orthorhombic Sc₇Sn₃C₂ in Cmmm, orthorhombic | DFT (r2SCAN) | mean net atomic charge of Sc from Bader analysis 1.51 e | mean net atomic charge of Sn from Bader analysis -1.96 e | mean net atomic charge of C from Bader analysis -2.33 e
Y4PtSeS2 in P2/m | DFT (r2SCAN) | average atomic basin volume of yttrium from Bader analysis 15.4 Å3 | average atomic basin volume of platinum from Bader analysis 34.2 Å3 | average atomic basin volume of selenium from Bader analysis 30.9 Å3 | average atomic basin volume of sulfur from Bader analysis 28.2 Å3
Cs2TlCl5 in Pnma | r2SCAN+rVV10 | V/N 32.0 A^3/atom; vs measured: volume = 32.49 Å³/atom (diffraction)
tetragonal NaNpW₂O₈ in I4̄, tetragonal | r2SCAN+U | main component Vzz of the EFG tensor at Na -0.29 ×10²¹ V/m² | Na-site field-gradient asymmetry parameter 0.26 | magnitude of the Na quadrupole coupling constant 0.733 MHz | maximum sodium nuclear quadrupole resonance (NQR) frequency 0.371 MHz
Sr3H5F in Cmcm | DFT (r2SCAN) | electron effective mass 0.56 m₀
tetragonal YPt₇Sb₂P₂ in I4/mmm, tetragonal | DFT (r2SCAN) | nearest-neighbour bond length d(Pt–P) 2.30 Å | nearest-neighbour bond length d(Pt–Sb) 2.69 Å | nearest-neighbour bond length d(Y–Pt) 2.79 Å
Ba8Ag5Au in I-4 | DFT (r2SCAN) | Fermi-level DOS projected onto Ba 5d orbitals (per eV per Ba atom) 1.23 | Fermi-level DOS projected onto Ag 4d orbitals (per eV per Ag atom) 0.038 | Fermi-level DOS projected onto Au 5d orbitals (per eV per Au atom) 0.049
HfTi2 in P6/mmm | DFT (r2SCAN) (remark: With all its spins parallel, the crystal lies 15 meV per spin above this order in r2SCAN, which is far less than in the model. So its spins don't follow the model, and none of these values can be relied on) | mean combined spin moment of each Ti atom and the polarization it induces 0.59 μ_B
orthorhombic HgZnS₂ in Pnma, orthorhombic | r2SCAN+rVV10 | mean net atomic charge of Hg from Bader analysis 0.60 e | mean net atomic charge of Zn from Bader analysis 0.95 e | mean net atomic charge of S from Bader analysis -0.77 e
monoclinic Sr(O₂)Br₂ in C2/m, monoclinic | r2SCAN+rVV10 shifted to the HSE06 gap | n(0) 1.59 | clamped-ion dielectric permittivity ε(∞) 2.52 | refractive index n (λ = 589 nm) 1.61 | optical birefringence (λ → ∞) 0.098 | double refraction for 589 nm light 0.103 | Abbe number (νd) 45
YbPdO3 in Cmcm | DFT (r2SCAN) | total magnetic moment per atom 0.00 Bohr magnetons per atom
Ti2Pd3Au in P4mm | DFT (r2SCAN) | L* value 76 | CIELAB a* -1 | yellowness (b*) -1 | CIELAB chroma C* 2
monoclinic C₁₅H₁₃N₃ in P2₁, monoclinic | r2SCAN+rVV10 | electron effective mass 4.20 m₀
Sn6SbTe3Se2 in C2/m | r2SCAN+rVV10 | total DOS at the Fermi energy calculated with SOC 0.34 per eV per atom
orthorhombic HfCoSi in Pnma, orthorhombic | DFT (r2SCAN) | elastic stiffness C44 135 GPa | elastic stiffness C55 118 GPa | elastic stiffness C66 126 GPa
monoclinic Rb₂PbNpS₄ in P2/m, monoclinic | r2SCAN+rVV10 | total magnetic moment per atom 0.00 Bohr magnetons per atom